DFT results

According to DFT (PBEsol), trigonal KRuTeO6 (P312) (remark: not the ground state; doubtful: the moment doesn't fit the electron count, so bands are partly filled on this k-mesh) has a near-Fermi-level density of states (DOS, window half-width ≈ 0.4 eV) of 0.334 states/eV per atom, a spin polarization ratio near the Fermi energy of 48.27 % and a largest atomic spin magnetic moment of 1.444 μ_B.
At the DFT (PBEsol) level, a neutral Se interstitial in rhombohedral Cr3GaTiSe8 (R3m) (26 atoms/cell) (remark: doubtful: the moment doesn't fit the electron count, so bands are partly filled on this k-mesh) shows a near-Fermi-level density of states (DOS, window half-width ≈ 0.4 eV) of 0.219 states/eV per atom, a spin polarization ratio near the Fermi energy of 41.44 %, a total spin magnetic moment of the cell of 17.56 μ_B and a largest atomic spin magnetic moment of 2.773 μ_B.
At the DFT (PBEsol) level, a substitutional In impurity at the Ti site (site 1 of 2) in orthorhombic NbWTi2O8 (Pmmm) (sublattice concentration 1/6) shows a near-Fermi-level density of states (DOS, window half-width ≈ 0.4 eV) of 0.491 states/eV per atom.
At the DFT (r2SCAN) level, tetragonal Sc2Ir5P2 (P4/mmm) shows a near-Fermi-level density of states (DOS, window half-width ≈ 0.4 eV) of 0.337 states/eV per atom.
According to SCAN, La8GeP3Te4 (R-3m) has a near-Fermi-level density of states (DOS, window half-width ≈ 0.4 eV) of 0.363 states/eV per atom.
At the DFT (r2SCAN) level, a neutral Cu-site vacancy in cubic GdAgCu4 (F-43m) (24 atoms/cell) shows a near-Fermi-level density of states (DOS, window half-width ≈ 0.4 eV) of 0.450 states/eV per atom, a spin polarization ratio near the Fermi energy of -5.18 %, a total spin magnetic moment of the cell of 29.62 μ_B and a largest atomic spin magnetic moment of 7.147 μ_B.
At the hybrid DFT (HSE06) level, G-phase MnAl12 shows a near-Fermi-level density of states (DOS, window half-width ≈ 0.4 eV) of 0.213 states/eV per atom.
According to DFT (PBEsol), a neutral Ca-site vacancy in hexagonal Ca2PtAl3 (P63/mmc) (36 atoms/cell) has a near-Fermi-level density of states (DOS, window half-width ≈ 0.4 eV) of 0.403 states/eV per atom.
According to r2SCAN+rVV10, tetragonal Ba2Au7Bi (P-4m2) has a near-Fermi-level density of states (DOS, window half-width ≈ 0.4 eV) of 0.312 states/eV per atom.
According to hybrid DFT (HSE06), Sr substituting for La (next to 4 Al and 7 Ga) in La3Ga3Al (P-1) (1 in 12) has a near-Fermi-level density of states (DOS, window half-width ≈ 0.4 eV) of 0.574 states/eV per atom.
According to DFT (PBEsol), Li substituting for Pt in L12 Pt3Ag (Pm-3m) (4.17% Li) has a near-Fermi-level density of states (DOS, window half-width ≈ 0.4 eV) of 0.879 states/eV per atom.
At the r2SCAN+rVV10 level, a substitutional P impurity at the S site (site 1 of 5) in trigonal ordered WVS2.5Se1.5 (P3m1) (20% P substitution) shows a near-Fermi-level density of states (DOS, window half-width ≈ 0.4 eV) of 0.257 states/eV per atom, a spin polarization ratio near the Fermi energy of 7.44 %, a total spin magnetic moment of the cell of 1.195 μ_B and a largest atomic spin magnetic moment of 1.039 μ_B.
At the HISS level, a neutral Sn-site vacancy (next to 2 S and 4 Se) in monoclinic ordered SnS0.75Se0.75Te0.5 (Pm) (24 atoms/cell) shows a near-Fermi-level density of states (DOS, window half-width ≈ 0.4 eV) of 0.034 states/eV per atom.
According to r2SCAN+SOC, a neutral Sc vacancy in ScAuIn (P-62m) (27-atom cell) has a near-Fermi-level density of states (DOS, window half-width ≈ 0.4 eV) of 0.412 states/eV per atom.
At the DFT (r2SCAN) level, a neutral Ir vacancy in CaIr2In7 (I4/mmm) (30-atom cell) shows a near-Fermi-level density of states (DOS, window half-width ≈ 0.4 eV) of 0.440 states/eV per atom.
According to DFT (r2SCAN), La2NiO4 (Cmce) has a near-Fermi-level density of states (DOS, window half-width ≈ 0.4 eV) of 0.215 states/eV per atom, a spin polarization ratio near the Fermi energy of -66.99 % and a largest atomic spin magnetic moment of 1.497 μ_B. When La2NiO4 (Cmce) is measured, the ordered moment is 1.7 μB (for Ni, roughly, by neutron diffraction).
At the rVV10 level, a substitutional La impurity at the Hf site (next to 6 Se) in trigonal Hf2SnSe4Te2 (P3m1) (sublattice concentration 1/8) shows a near-Fermi-level density of states (DOS, window half-width ≈ 0.4 eV) of 0.301 states/eV per atom.
According to hybrid DFT (HSE06), a substitutional In impurity at the Ga site (site 2 of 2) in monoclinic Sc5Ga3 (C2/m) (sublattice concentration 1/12) has a near-Fermi-level density of states (DOS, window half-width ≈ 0.4 eV) of 0.573 states/eV per atom.
According to DFT (r2SCAN), a substitutional Ge impurity at the Al site (5-fold site) in orthorhombic CaZn2Al2 (Cmme) (sublattice concentration 1/12) has a near-Fermi-level density of states (DOS, window half-width ≈ 0.4 eV) of 0.300 states/eV per atom.
According to DFT (r2SCAN), a neutral Si-site vacancy (site 2 of 3) in monoclinic PtCo7Si3Ge (Pm) (24 atoms/cell) has a near-Fermi-level density of states (DOS, window half-width ≈ 0.4 eV) of 0.555 states/eV per atom, a spin polarization ratio near the Fermi energy of -39.73 %, a total spin magnetic moment of the cell of 16.54 μ_B and a largest atomic spin magnetic moment of 1.748 μ_B.
According to GFN1-xTB (tight binding), a substitutional Cl impurity at the S site (site 5 of 7) in monoclinic TaW3S7Se (Pm) (sublattice concentration 1/28) has a near-Fermi-level density of states (DOS, window half-width ≈ 0.4 eV) of 0.381 states/eV per atom.
At the hybrid DFT (HSE06) level, neutral Al on the Zr site in trigonal Zr3IrRhNiAl3 (P3) (27 atoms/cell) shows a near-Fermi-level density of states (DOS, window half-width ≈ 0.4 eV) of 0.419 states/eV per atom.
At the DFT (PBEsol) level, tetragonal Y4Au3Zn (P4/mmm) shows a near-Fermi-level density of states (DOS, window half-width ≈ 0.4 eV) of 0.703 states/eV per atom.
At the HISS level, a substitutional Hf impurity at the Y site in hexagonal YNi2Zn3 (P6/mmm) (sublattice concentration 1/6) shows a near-Fermi-level density of states (DOS, window half-width ≈ 0.4 eV) of 0.430 states/eV per atom.